Calculated properties

crystal & space group & case & functional & remark & result & measured \\
\hline
monoclinic MgZn$_5$O$_6$ & Cm & - & AM05 & - & bulk modulus K 143 GPa & - \\
monoclinic Hf$_2$ZrSe$_3$Te$_3$ & Cm & nanosheet, 2L & DFT (r2SCAN) & - & work function 4.97 eV & - \\
orthorhombic Sb$_2$Te$_3$ & Pnma & - & PET-OMat-S+D3(BJ) (machine-learned potential) & - & mean atomic volume 31.8 Å^3/atom & Sb2Te3 (R-3m): volume = 31.97 Å³/atom (302 K, diffraction) \\
TaNb2CN2 & C2 & P substituting for C, under +2.4% of biaxial strain in the (100) plane (on the ordered crystal's own axes), 1 in 4 & revTPSS & - & electronic DOS in a window of about ±0.4 eV centered on the Fermi energy 0.372 states/eV per atom & - \\
thortveitite-type Mn$_2$V$_2$O$_7$ & - & - & DFT (r2SCAN) & - & cell length a 6.423 Å; lattice constant b 8.692 Å; lattice parameter c 4.996 Å; D$_{calc}$ 3.944 g/cc; mean NN distance 1.789 Å; angle between the a and c axes of the conventional cell 102.2 deg & a = 6.71, b = 8.726, c = 4.97 Å (on the paper's own axes), density = 3.79 g/cm³ (thortveitite type, pycnometry) \\
monoclinic Ti$_3$MoSi$_8$ & C2 & - & DFT (PBE) & - & cell length a 7.987 Å; lattice constant b 13.57 Å; lattice parameter c 3.521 Å & - \\
trigonal GaBN$_2$ & P3m1 & (11$\bar{2}$0) slab, film thickness 5.7 Å & r2SCAN+rVV10 & - & ionisation energy 5.38 eV & - \\
orthorhombic NbCrP & Pnma & - & DFT (PBE) & doubtful: the cell's symmetry or starting geometry may have kept it from a lower structure & cell length a 6.267 Å; lattice constant b 3.536 Å; lattice parameter c 7.381 Å & a = 6.228, b = 3.526, c = 7.378 Å (orthorhombic TiNiSi-type, single crystal, 300 K, Pnma setting, single-crystal x-ray diffraction, on the paper's own axes) \\
trigonal Mg$_3$ICl$_5$ & P31m & - & DFT (LDA) & - & mean atomic volume 23.5 Å^3/atom & - \\
Na2Bi2Se3S & Imm2 & - & SevenNet-l3i5 (machine-learned potential) & - & mean atomic volume 26.4 Å^3/atom & - \\
rhombohedral ordered Sn$_{0.25}$Ge$_{0.75}$ & R3m & indium incorporated on the tin sublattice, 25% In doping & DFT (PBEsol) & - & electronic DOS in a window of about ±0.4 eV centered on the Fermi energy 0.174 states/eV per atom & - \\
Au & - & (110) slab, film thickness 13.2 Å & DFT (PBEsol) & - & electronic DOS in a window of about ±0.2 eV centered on the Fermi energy 0.323 states/eV per atom & - \\
monoclinic HfVSe$_4$ & P2/m & nanosheet, 1L nanosheet & DFT (PBE) & - & electronic DOS in a window of about ±0.2 eV centered on the Fermi energy 0.430 states/eV per atom; electron spin polarization in an energy window around E$_F$ 77.02 %; maximum local spin moment 1.198 Bohr magnetons & - \\
jacutingaite (Pt$_2$HgSe$_3$) & - & indium incorporated on the platinum sublattice (4-fold site), 1-in-12 replacement & DFT (LDA) & - & substitution energy 0.51 eV & - \\
HfN & P63/mmc & neutral N vacancy, 36-atom cell, Hf-rich & SevenNet-0 (machine-learned potential) & - & ΔE$_f$ -0.21 eV & - \\
cubic Si$_4$Ge$_3$C & P$\bar{4}$3m & - & AM05 & - & electronic DOS in a window of about ±0.4 eV centered on the Fermi energy 0.086 states/eV per atom & - \\
triclinic Cd$_4$Zn$_2$Te$_5$S & P1 & - & DFT (LDA) & - & formation energy from the elements -0.33 eV/atom & - \\
Ti$_2$O & - & film, in (10$\bar{1}$1) orientation,, thickness ~11 Å, Ni replacing the outermost Ti atoms & DFT (r2SCAN) & - & electronic DOS in a window of about ±0.2 eV centered on the Fermi energy 0.630 states/eV per atom & - \\
α-quartz SiO$_2$ & - & (0001) slab, film thickness 5.5 Å & HSEsol & - & calculated energy band gap 5.01 eV & bulk SiO2 (quartz, P3121): band gap = 9.0 eV (approximate) \\
FeTaO4 & P21/c & (001) surface, 7.6 Å film & DFT (r2SCAN) & not the ground state & electron affinity (EA) 5.44 eV & - \\
RuFeCoSi & F-43m & (110) surface, 8.0 Å film & DFT (LDA) & - & surface energy per unit area 2.48 J m-2 & - \\
orthorhombic VOCl & Pmmn & nanosheet, 1L nanosheet & DFT (r2SCAN) & - & magnetic moment per atom 0.67 Bohr magnetons per atom & - \\
tetragonal Na$_2$MoO$_4$ & I4$_1$/amd & vanadium incorporated on the molybdenum sublattice, 1-in-4 replacement & DFT (r2SCAN) & - & cell length a 6.390 Å; lattice parameter c 9.014 Å; average bond length at the dopant site (4 nearest neighbors) 1.720 Å; volume change per atom -0.818 % & - \\
monoclinic HfSnO$_4$ & P2/c & (001) slab, film thickness 10.6 Å & DFT (PBE) & - & surface energy per unit area 1.20 J m-2 & - \\